DFT results

NiFe₂ (#139), +1.6% biaxial strain in the (001) plane by GGA-PBEsol → electronic DOS in a window of about ±0.2 eV centered on the Fermi energy 0.844 states/eV per atom, average vF 3.422 10⁵ m/s, spin polarisation near the Fermi level -57.77 %, largest atomic spin magnetic moment 2.632 Bohr magnetons
Ru2ClBr5 (Amm2) by GGA-PBE → electronic DOS in a window of about ±0.2 eV centered on the Fermi energy 0.725 states/eV per atom
NbWCaKO₆ (#216), at 7.5 GPa by PET-OMAD-S (machine-learned potential) → mean atomic volume 12.0 Å^3/atom
PtZrSi₂ (#31), +2.4% biaxial strain in the (001) plane by MACE-MPA-0 (machine-learned potential) → energy relative to the unstrained structure 12.75 meV per atom, avg. in-plane stress (+ = tension) 5.231 GPa
TiPt₄Si₃ (#6) by GGA-PBE (remark: doubtful: it includes the strain energy of another functional's geometry) → E_f -0.66 eV per atom
BeLa2Sb2Te (P-6m2) by r²SCAN → a-axis length 4.785 Å, cell length c 11.80 Å, density 4.669 g/cm3, average nearest-neighbor distance 2.762 Å, shortest Te–X distance (X in the first shell) 3.491 Å, longest Te–neighbour distance in the first coordination sphere 3.491 Å
GaScN₂ (#166), -0.5% biaxial strain in the (0001) plane by GLLB-SC → calculated band gap Eg 3.22 eV
zinc blende BiGa by r²SCAN → electronic DOS in a window of about ±0.2 eV centered on the Fermi energy 0.080 states/eV per atom
Hf2Ge2SeS (P4mm) by GGA-PBE (remark: doubtful: it includes the strain energy of another functional's geometry) → E_f -0.95 eV per atom
PtAgCuGa (Pmmm) by SevenNet-l3i5 (machine-learned potential) → bulk modulus 144 GPa
Al₆Ru₃Ti (#38), -1% biaxial strain in the (010) plane by r²SCAN → longest Ti–neighbour distance in the first coordination sphere 3.077 Å, lattice strain perpendicular to the (010) planes 0.632 %
In₂PSb (#160), at 2 GPa by GGA-PBEsol → electronic DOS in a window of about ±0.2 eV centered on the Fermi energy 0.046 states/eV per atom
MgZn3S4 (P3m1), +2% biaxial strain in the (0001) plane by GGA-PBEsol → a-axis length 3.908 Å, cell length c 12.43 Å, density 3.522 g/cm3, average nearest-neighbor distance 2.345 Å, shortest S–X distance (X in the first shell) 2.326 Å, longest S–neighbour distance in the first coordination sphere 2.459 Å
Pt₃NbS₆Se₂ (#10) by GFN1-xTB (tight binding) → electronic DOS in a window of about ±0.4 eV centered on the Fermi energy 0.638 states/eV per atom
MoNbSe₄ (#187) by SevenNet-l3i5 (machine-learned potential) (remark: doubtful: it includes the strain energy of another functional's geometry) → E_f -0.72 eV per atom
InAl2Sb3 (P3m1), at 3 GPa by PBEsol+SOC → harmonic mean of the directional hole effective masses 0.110 m0
alpha-Si₃N₄ (#159), -0.75% biaxial strain in the (0001) plane by GLLB-SC → calculated smallest direct gap 7.580 eV [experiment: unstrained Si3N4 (P31c): optical gap = 5.6 eV (powder, diffuse reflectance edge)]
Co2Ni2Cu (R-3m), -3% biaxial strain in the (0001) plane by GGA-PBEsol → a-axis length 2.379 Å, cell length c 30.96 Å, density 9.808 g/cm3, average nearest-neighbor distance 2.379 Å, shortest Ni–X distance (X in the first shell) 2.379 Å, longest Ni–neighbour distance in the first coordination sphere 2.476 Å
Al₇SrCaGe (#99), on the lattice of BaSrAl7Ge by GGA-PBEsol (remark: doubtful) → electronic DOS in a window of about ±0.2 eV centered on the Fermi energy 0.326 states/eV per atom
spinel Al₂CdSe₄ by GGA-PBE → a-axis length 10.96 Å, density 4.873 g/cm3, average nearest-neighbor distance 2.602 Å [experiment: a = 10.77 Å (spinel, metastable high-pressure phase), density = 5.13 g/cm³ (spinel, high-pressure phase, made at 4.5 GPa and 400 C, X-ray density)]
SbVSe4, sheet, +1.6% uniaxial strain in its plane, at right angles to a shortest lattice vector, other dimensions held by GGA-PBEsol → work function 5.32 eV
TiZrI₈ (#3) by GGA-PBE → calculated smallest direct gap 1.125 eV
TaScCl₈ (#3) by PBE+D3(BJ) → static dielectric constant ε0 6.5
InGaN2 (P3m1) by HSE06@PBE → calculated band gap Eg 1.15 eV [experiment: In0.5Ga0.5N (alloy, wurtzite, P63mc): band gap = 1.75 eV (film, 295 K, optical absorption)]